MACE-MPA-0 (machine-learned potential) run on KTiSe₂ (space group R3m) finished: Hill-averaged shear modulus GH = 23.97 GPa, Young's modulus E in the Hill approximation = 60.44 GPa, C11 = 66.75 GPa, C12 = 23.50 GPa, C13 = 28.43 GPa, C33 = 89.52 GPa
SevenNet-l3i5 (machine-learned potential) run on ordered VTa₀.₅Nb₀.₅O₄ (space group C222) finished: Hill-averaged shear modulus GH = 40.89 GPa, Young's modulus E in the Hill approximation = 111.9 GPa, ω_max(Γ) of the simulation cell = 817.1 1/cm, mixing energy relative to VNbO₄ and VTaO₄ in the I4̄m2 structure = -0.296 meV per atom, Voigt-Reuss-Hill Poisson ratio ν_VRH = 0.368, polycrystalline longitudinal sound velocity = 6.004 km/s
PBEsol run on ordered Sn₀.₅Ge₀.₁₂₅Si₀.₃₇₅ (space group Pmm2) finished: Hill-averaged shear modulus GH = 29.85 GPa, Young's modulus E in the Hill approximation = 74.96 GPa, Voigt-Reuss-Hill Poisson ratio ν_VRH = 0.256, empirical Vickers hardness estimate = 4.507 GPa
PET-OMAD-S (machine-learned potential) run on ordered Mg₀.₅Zn₀.₅Se (space group P3m1) finished: Hill-averaged shear modulus GH = 17.71 GPa, Young's modulus E in the Hill approximation = 47.82 GPa, C11 = 78.50 GPa, C12 = 43.63 GPa, C13 = 35.54 GPa, C33 = 92.75 GPa
PET-OMat-S (machine-learned potential) run on LiGaTe₂ (lithium gallium telluride) (space group R3m) finished: Hill-averaged shear modulus GH = 9.50 GPa, Young's modulus E in the Hill approximation = 25.09 GPa, C11 = 44.80 GPa, C12 = 22.85 GPa, C13 = 10.91 GPa, C33 = 35.18 GPa
PBE run on Y₄P₂Se₂S (space group P4̄2m) finished: Hill-averaged shear modulus GH = 7.49 GPa, Young's modulus E in the Hill approximation = 21.24 GPa, ω_max(Γ) of the simulation cell = 345.0 1/cm, mixing energy relative to Y₄P₂Se₃ and Y₄P₂S₃ in the P4̄3m structure = -2.228 meV per atom, Voigt-Reuss-Hill Poisson ratio ν_VRH = 0.418, polycrystalline longitudinal sound velocity = 3.840 km/s
PBE+D3 run on ordered Mg₀.₇₅Zn₀.₂₅Se (space group Pm3̄m) finished: Hill-averaged shear modulus GH = 46.16 GPa, Young's modulus E in the Hill approximation = 112.6 GPa, C11 = 129.4 GPa, C12 = 35.77 GPa, C44 = 45.72 GPa
Stillinger-Weber (force field) run on HgZn₂SeTe₂ (space group Imm2) finished: Hill-averaged shear modulus GH = 20.18 GPa, Young's modulus E in the Hill approximation = 53.85 GPa
SevenNet-0 (machine-learned potential) run on ordered AlTa₀.₅Nb₀.₅O₄ (space group Immm) finished: Hill-averaged shear modulus GH = 102.9 GPa, Young's modulus E in the Hill approximation = 264.7 GPa, ω_max(Γ) of the simulation cell = 789.1 1/cm, mixing energy relative to AlNbO₄ and AlTaO₄ in the Cmmm structure = -0.679 meV per atom, Voigt-Reuss-Hill Poisson ratio ν_VRH = 0.286, polycrystalline longitudinal sound velocity = 7.604 km/s
PET-OMAD-S (machine-learned potential) run on ordered PdGe₀.₅Si₀.₅ (space group Pmn2₁) finished: Hill-averaged shear modulus GH = 53.62 GPa, Young's modulus E in the Hill approximation = 143.5 GPa, Voigt-Reuss-Hill Poisson ratio ν_VRH = 0.338, polycrystalline longitudinal sound velocity = 5.048 km/s, aggregate shear-wave velocity VS = 2.498 km/s, Debye temperature from elastic constants = 337.4 K
MACE-MPA-0+D3(BJ) (machine-learned potential) run on YNbO₄ (yttrium niobate) (space group P2/c) finished: Hill-averaged shear modulus GH = 62.78 GPa, Young's modulus E in the Hill approximation = 165.4 GPa, Voigt-Reuss-Hill Poisson ratio ν_VRH = 0.318, polycrystalline longitudinal sound velocity = 6.560 km/s, aggregate shear-wave velocity VS = 3.392 km/s, Debye temperature from elastic constants = 487.6 K
PET-OMAD-S (machine-learned potential) run on ordered PbS₀.₅Se₀.₅ (space group C2/m) finished: Hill-averaged shear modulus GH = 23.60 GPa, Young's modulus E in the Hill approximation = 61.20 GPa, Voigt-Reuss-Hill Poisson ratio ν_VRH = 0.296, polycrystalline longitudinal sound velocity = 3.180 km/s, aggregate shear-wave velocity VS = 1.711 km/s, Debye temperature from elastic constants = 189.4 K
MACE-MPA-0 (machine-learned potential) run on Al₂GaN₃ (space group Cmc2₁) finished: Hill-averaged shear modulus GH = 107.0 GPa, Young's modulus E in the Hill approximation = 266.4 GPa, mixing energy relative to AlN and GaN in the P63mc structure = 2.651 meV per atom, Voigt-Reuss-Hill Poisson ratio ν_VRH = 0.245, empirical Vickers hardness estimate = 16.15 GPa, polycrystalline longitudinal sound velocity = 8.723 km/s
MACE-MPA-0 (machine-learned potential) run on CdInAlO₄ (space group Imma) finished: Hill-averaged shear modulus GH = 56.22 GPa, Young's modulus E in the Hill approximation = 148.9 GPa, Voigt-Reuss-Hill Poisson ratio ν_VRH = 0.325, polycrystalline longitudinal sound velocity = 5.996 km/s, aggregate shear-wave velocity VS = 3.055 km/s, Debye temperature from elastic constants = 438.8 K
LDA run on ordered Hg₀.₅Cd₀.₅Te (space group I4̄2d) (remark: doubtful: the k-mesh, or the interpolation on it, may be too coarse) finished: Hill-averaged shear modulus GH = 11.97 GPa, Young's modulus E in the Hill approximation = 33.22 GPa, C11 = 58.18 GPa, C12 = 44.26 GPa, C13 = 44.17 GPa, C33 = 59.24 GPa
PBE run on MgGeN2 (space group P3m1) finished: Hill-averaged shear modulus GH = 69.42 GPa, Young's modulus E in the Hill approximation = 176.6 GPa, C11 = 235.5 GPa, C12 = 90.42 GPa, C13 = 61.10 GPa, C33 = 265.5 GPa
MACE-MPA-0 (machine-learned potential) run on TiZrSnSiO8 (space group P-1) finished: Hill-averaged shear modulus GH = 106.3 GPa, Young's modulus E in the Hill approximation = 272.7 GPa, ω_max(Γ) of the simulation cell = 783.8 1/cm, Voigt-Reuss-Hill Poisson ratio ν_VRH = 0.282, polycrystalline longitudinal sound velocity = 8.222 km/s, aggregate shear-wave velocity VS = 4.530 km/s
PET-MAD-S 1.6 (machine-learned potential) run on Na₄H₃F (space group Pm3̄m) finished: Hill-averaged shear modulus GH = 24.75 GPa, Young's modulus E in the Hill approximation = 57.04 GPa, ω_max(Γ) of the simulation cell = 852.7 1/cm, mixing energy relative to NaF and NaH in the Fm3̄m structure = -9.970 meV per atom, Voigt-Reuss-Hill Poisson ratio ν_VRH = 0.152, polycrystalline longitudinal sound velocity = 5.757 km/s
PET-OMAD-S (machine-learned potential) run on Ag₅CuSn₂ (space group Pm) finished: Hill-averaged shear modulus GH = 27.57 GPa, Young's modulus E in the Hill approximation = 75.46 GPa, Voigt-Reuss-Hill Poisson ratio ν_VRH = 0.368
PET-MAD-S 1.6+D3(BJ) (machine-learned potential) run on Hg4Te3Se (space group P-43m) finished: Hill-averaged shear modulus GH = 10.99 GPa, Young's modulus E in the Hill approximation = 30.35 GPa, C11 = 49.12 GPa, C12 = 38.97 GPa, C44 = 18.32 GPa, Voigt-Reuss-Hill Poisson ratio ν_VRH = 0.381
PET-OMat-S (machine-learned potential) run on W3Pd3Si2Ge (space group P-6) finished: Hill-averaged shear modulus GH = 83.09 GPa, Young's modulus E in the Hill approximation = 219.8 GPa, ω_max(Γ) of the simulation cell = 376.8 1/cm, mixing energy relative to WPdGe and WPdSi in the P6̄2m structure = 2.851 meV per atom
LDA run on zinc-blende boron arsenide finished: Hill-averaged shear modulus GH = 135.4 GPa, Young's modulus E in the Hill approximation = 309.1 GPa, C11 = 288.9 GPa, C12 = 70.77 GPa, C44 = 156.5 GPa, Voigt-Reuss-Hill Poisson ratio ν_VRH = 0.141; vs lab value: shear modulus 128 GPa (cubic), Young's modulus 388 GPa (cubic, single crystal), C11 291 GPa (single crystal, 295 K, picosecond interferometry), C12 76 GPa (single crystal, 295 K, picosecond interferometry), C44 173 GPa (single crystal, 295 K, picosecond interferometry), Poisson's ratio 0.22 (cubic)
PET-MAD-S 1.6 (machine-learned potential) run on W₃Mo₄ (space group C2/m) finished: Hill-averaged shear modulus GH = 107.2 GPa, Young's modulus E in the Hill approximation = 274.6 GPa
r²SCAN+D3(BJ) run on ordered Ba₀.₅Sr₀.₅HfO₃ (space group Amm2) (remark: doubtful) finished: Hill-averaged shear modulus GH = 105.5 GPa, Young's modulus E in the Hill approximation = 261.7 GPa, ω_max(Γ) of the simulation cell = 809.3 1/cm, Voigt-Reuss-Hill Poisson ratio ν_VRH = 0.240, polycrystalline longitudinal sound velocity = 6.218 km/s, aggregate shear-wave velocity VS = 3.636 km/s
PBE run on Ga2PAs (space group C2) finished: Hill-averaged shear modulus GH = 45.81 GPa, Young's modulus E in the Hill approximation = 112.4 GPa, Voigt-Reuss-Hill Poisson ratio ν_VRH = 0.227, polycrystalline longitudinal sound velocity = 5.321 km/s, aggregate shear-wave velocity VS = 3.162 km/s, Debye temperature from elastic constants = 370.7 K
PET-OMAD-S (machine-learned potential) run on ordered Al₀.₅In₀.₅As₀.₂₅Sb₀.₇₅ (space group Amm2) finished: Hill-averaged shear modulus GH = 23.91 GPa, Young's modulus E in the Hill approximation = 61.89 GPa, ω_max(Γ) of the simulation cell = 314.6 1/cm, mixing energy relative to Al₄AsSb₃ and In₄AsSb₃ in the Amm2 structure = 7.028 meV per atom, Voigt-Reuss-Hill Poisson ratio ν_VRH = 0.294, empirical Vickers hardness estimate = 3.610 GPa
SevenNet-0 (machine-learned potential) run on In₃Al₃SbP₂As₃ (space group P31m) finished: Hill-averaged shear modulus GH = 22.61 GPa, Young's modulus E in the Hill approximation = 60.06 GPa, ω_max(Γ) of the simulation cell = 353.2 1/cm, mixing energy relative to InAlPAs and InAlSbAs in the P3m1 structure = 2.185 meV per atom, Voigt-Reuss-Hill Poisson ratio ν_VRH = 0.328, empirical Vickers hardness estimate = 3.415 GPa
PET-OMAD-S (machine-learned potential) run on ordered Ta₀.₂₅Nb₀.₇₅N (space group C2) finished: Hill-averaged shear modulus GH = 189.6 GPa, Young's modulus E in the Hill approximation = 469.9 GPa, ω_max(Γ) of the simulation cell = 544.3 1/cm, mixing energy relative to NbN and TaN in the I41md structure = -4.401 meV per atom, Voigt-Reuss-Hill Poisson ratio ν_VRH = 0.239, polycrystalline longitudinal sound velocity = 7.426 km/s
PBEsol+D3 run on zinc-blende GaP (space group F-43m) finished: Hill-averaged shear modulus GH = 50.14 GPa, Young's modulus E in the Hill approximation = 126.9 GPa, C11 = 135.8 GPa, C12 = 67.32 GPa, C44 = 64.75 GPa, Voigt-Reuss-Hill Poisson ratio ν_VRH = 0.265; vs lab value: shear modulus 56.5 GPa, Young's modulus 140 GPa, C11 140.5 GPa (cubic), C12 62.1 GPa (298 K), C44 70 GPa, Poisson's ratio 0.307 (zincblende)
MACE-MPA-0 (machine-learned potential) run on ordered Sc₀.₅In₀.₅N (space group C2/m) finished: Hill-averaged shear modulus GH = 99.15 GPa, Young's modulus E in the Hill approximation = 247.1 GPa
PET-OMAD-S (machine-learned potential) run on CuAgIn2Se4 (space group I-4) finished: Hill-averaged shear modulus GH = 15.63 GPa, Young's modulus E in the Hill approximation = 42.90 GPa, mixing energy relative to CuInSe₂ and AgInSe₂ in the I4̄2d structure = 3.857 meV per atom, Voigt-Reuss-Hill Poisson ratio ν_VRH = 0.372, polycrystalline longitudinal sound velocity = 3.639 km/s, aggregate shear-wave velocity VS = 1.641 km/s
PET-OMat-S (machine-learned potential) run on BaSrSbVO₆ (space group Pm) (remark: doubtful: it relaxed to a cell whose proportions differ from the given one's by over 8%) finished: Hill-averaged shear modulus GH = 28.09 GPa, Young's modulus E in the Hill approximation = 73.27 GPa, ω_max(Γ) of the simulation cell = 807.7 1/cm, mixing energy relative to Ba₂SbVO₆ and Sr₂SbVO₆ in the Pm structure = 13.29 meV per atom, Voigt-Reuss-Hill Poisson ratio ν_VRH = 0.304, polycrystalline longitudinal sound velocity = 4.593 km/s